HfC [P6$_{3}$mc, hexagonal]; PBE; volume 16 Å³/atom
TiCo2Al2 [I4/mmm], +1% biaxial strain in the (001) plane; PBE; strain normal to the (001) plane -1.532 %
HfZrS$_{2}$Se$_{2}$ [P$\bar{3}$m1, trigonal], +2% biaxial strain in the (0001) plane; HSEsol; computed band gap 1.0 eV
Ti$_{2}$CN [R$\bar{3}$m, rhombohedral], +0.8% uniaxial strain along [0001]; PBEsol; mean transverse strain -0.181 %
Al4HfZrC5 [R3m], -3% biaxial strain in the (0001) plane; r2SCAN; lattice constant a 3.228 Å; lattice constant c 41.40 Å; density 5.838 g/cm³; mean distance to the nearest neighbour 2.048 Å; shortest distance from C to its first shell of neighbours 1.896 Å; longest distance from C to its first shell of neighbours 2.346 Å
NbOCl$_{3}$ [P$\bar{4}$2$_{1}$m, tetragonal], +2.4% uniaxial strain along [100]; rev-vdW-DF2; computed smallest direct gap 2.798 eV
Ge$_{2}$Si$_{3}$ [Cm, monoclinic]; PBE; computed smallest direct gap 0.855 eV
InGaSbAs [P3m1, trigonal]; HSE06; computed band gap 0.0 eV
MgZn$_{5}$O$_{6}$ [P3m1, trigonal], -1% biaxial strain in the (0001) plane; PBE; computed smallest direct gap 0.956 eV
InTe [R3m, rhombohedral]; PBE+D3(BJ) (remark: without LO-TO splitting); top optical phonon 201 cm-1
Na4RuO4 [I4/m]; MACE-MPA-0 (machine-learned potential); energy of formation -1.4 eV/atom
Ta2O5 [Pbam], -3% biaxial strain in the (001) plane, other dimensions held; PBEsol; lowest optical phonon at the zone centre (negative if imaginary) -38.15 cm⁻¹; mean electronic relative permittivity 4.193; long-wavelength refractive index (mean over directions) 2.048; vs experimental value: unstrained Ta2O5 (phase not stated): electronic permittivity 4.84 (refractive index squared), refractive index 2.28 (at 400 nm)
B1-MoN; PBEsol; volume 10 Å³/atom; vs experimental value: MoN (P63mc): volume 10.01 Å³/atom (diffraction)
WNbRh3Al7 [P312]; PBEsol (remark: doubtful: it includes the strain energy of another functional's geometry); energy of formation -0.3 eV/atom
wurtzite HgTe; PBEsol; volume 35 Å³/atom; vs experimental value: HgTe (F-43m): volume 33.50 Å³/atom (diffraction)
Ba$_{2}$Sb [Pnma, orthorhombic]; PET-OMAD-S (machine-learned potential); energy of formation -0.8 eV/atom